Computed values

Experimentally, MgZnO2 (alloy, P63mc) has a band gap of 4.5 eV (film).
Task: estimate the DFT (PBE) result for MgZnO<sub>2</sub> (space group No. 123).
Answer: calculated minimum vertical band gap 2.655 eV

Task: estimate the optB86b-vdW result for a (11-20)-oriented K<sub>2</sub>Sn<sub>2</sub>CTe surface (space group No. 156) (5.7 Å thick layer) (remark: doubtful: it includes the strain energy of another functional's geometry).
Answer: surface energy γ 0.17 J m-2

Task: estimate the DFT (PBEsol) result for a (10-10)-oriented hexagonal diamond tin surface (H-passivated thin film, t = 11.9 Å).
Answer: slab thickness between the outermost non-H nuclei 9.181 angstrom and shortest distance between non-H atoms 2.805 angstrom

Task: estimate the DFT (PBEsol) result for a neutral missing aluminum atom in InGaAlSb<sub>3</sub> (space group No. 44) (+2% biaxial strain in the (100) plane ({100} in the parent tetragonal cell), 30-atom supercell).
Answer: mean radial displacement of the defect's first coordination shell (positive outward) -0.342 angstrom and displacement d<sub>max</sub> of the most displaced host atom 0.361 angstrom

Task: estimate the DFT (PBE) result for a (11-20)-oriented InGaAs<sub>2</sub> surface (space group No. 156) (10.5 Å thick layer).
Answer: average nearest-neighbor distance 2.522 angstrom, separation of the film's two opposite outermost atomic planes 9.100 angstrom and shortest interatomic distance d<sub>min</sub> 2.442 angstrom

Task: estimate the DFT (PBE) result for N substituting for O (site 3 of 6) in HfWO5 (space group Pmm2) (5% N).
Answer: total magnetic moment per cell 0.996 μB and largest single-site spin moment (m<sub>max</sub>) 0.104 μB

Q: What does vdW-DF2 give for an aluminum-for-germanium substitution (site 2 of 2) in Zr<sub>3</sub>Ge<sub>3</sub>N<sub>8</sub> (space group No. 5) (1 in every 6 substituted)?
A: The total magnetic moment per cell is 1 μB and the largest single-site spin moment (m<sub>max</sub>) is 0.165 μB.

Q: What does optB88-vdW give for the (11-20) surface of B2NP (space group R3m) (4.4 Å film) (remark: doubtful: it includes the strain energy of another functional's geometry)?
A: The surface energy γ is 1.18 J m-2.

Task: estimate the DFT (PBEsol) result for K<sub>3</sub>NaTe<sub>2</sub>O<sub>6</sub> (space group No. 147).
Answer: elastic tensor component C<sub>33</sub> 57.47 GPa, elastic tensor component C<sub>44</sub> 13.52 GPa, frequency of the highest optical mode at Γ in the computed cell 739.2 cm⁻¹, energy relative to the composition-weighted average of K<sub>2</sub>TeO<sub>3</sub> and Na<sub>2</sub>TeO<sub>3</sub> in their P-3 forms 6.937 meV atom⁻¹, Poisson's ratio (Voigt–Reuss–Hill average) 0.245 and longitudinal wave velocity of the polycrystalline aggregate 3.646 km/s

Q: What does DFT (PBEsol) give for the (110) surface of Li2GaPTe (space group P4/mmm) (10.1 Å film)?
A: The average nearest-neighbor distance is 2.510 angstrom, the separation of the film's two opposite outermost atomic planes is 7.810 angstrom and the shortest interatomic distance d<sub>min</sub> is 2.357 angstrom.

In the lab, BN (hexagonal (layered), P63/mmc) shows a smallest direct gap of 6.42 eV (film, 300 K, photocurrent excitation spectroscopy).
Q: What does HSE06@PBE give for a nanosheet of boron nitride (space group No. 42) (3L)?
A: The calculated minimum vertical band gap is 5.552 eV.

Task: estimate the DFT (PBE) result for a nanosheet of BiSb<sub>3</sub>Te<sub>2</sub>Se<sub>4</sub> (remark: doubtful).
Answer: valence band maximum below the vacuum level 5.38 eV

Q: What does EAM (force field) give for the (010) surface of B33 ZrNi (space group Cmcm) (9.9 Å film)?
A: The surface energy γ is 2.03 J m-2.

Task: estimate the GFN1-xTB (tight binding) result for GeCSi<sub>10</sub> (space group No. 8).
Answer: bulk modulus 93 GPa

Q: What does HSE06@PBE give for HfZrO4 (space group P-4m2)?
A: The calculated widest gap in the density of states around E<sub>F</sub> is 6.320 eV and the calculated gap between the highest occupied and lowest unoccupied levels is 6.320 eV.

Task: estimate the MACE-MPA-0 (machine-learned potential) result for a (110)-oriented rock-salt strontium telluride surface (9.5 Å thick layer).
Answer: surface energy γ 0.58 J m-2

Q: What does HSE06@PBE give for a (100)-oriented PbCdSe<sub>2</sub> surface (space group No. 31) (6.1 Å thick layer)?
A: The calculated bandgap energy is 1.33 eV.

Q: What does DFT (r2SCAN) give for a (100)-oriented Ga<sub>5</sub>PAs<sub>2</sub>Sb<sub>2</sub> surface (space group No. 44) (8.3 Å thick layer) (remark: doubtful: it includes the strain energy of another functional's geometry)?
A: The surface energy γ is 0.62 J m-2.

Q: What does SevenNet-l3i5 (machine-learned potential) give for Zn<sub>7</sub>InS<sub>8</sub> (space group No. 156) (intermediate defect pair)?
A: The binding energy E<sub>b</sub> of the defect pair (negative for attraction) is 0.537 eV.

Task: estimate the SevenNet-0 (machine-learned potential) result for BaSrCu<sub>4</sub>O<sub>4</sub> (space group No. 119).
Answer: frequency of the highest optical mode at Γ in the computed cell 544.8 cm⁻¹ and energy relative to the composition-weighted average of SrCu<sub>2</sub>O<sub>2</sub> and BaCu<sub>2</sub>O<sub>2</sub> in their I41/amd forms 9.514 meV atom⁻¹

Q: What does SevenNet-0 (machine-learned potential) give for Ir substituting for Ru in RuO2 (space group P42/mnm) (1 in 8)?
A: The ΔE<sub>sub</sub> is 0.61 eV.

Q: What does LDA (VWN) give for a (010)-oriented NbMnP surface (space group No. 62) (7.1 Å thick layer)?
A: The magnetic moment is 0.40 Bohr magnetons per atom.

Q: What does SevenNet-0 (machine-learned potential) give for a (001)-oriented TiGeO<sub>4</sub> surface (space group No. 88) (10.2 Å thick layer) (remark: doubtful: the cells may differ in a second way, such as a distortion that only some of them made, so their differences needn't come from the stated change)?
A: The surface energy γ is 0.12 J m-2.

Task: estimate the DFT (PBEsol) result for a neutral manganese-on-iron antisite defect (site 1 of 2) in MnFe<sub>3</sub>F<sub>8</sub> (space group No. 65) (cell size N<sub>atoms</sub> = 24) (remark: not the ground state).
Answer: total magnetic moment per cell 35 μB and largest single-site spin moment (m<sub>max</sub>) 4.463 μB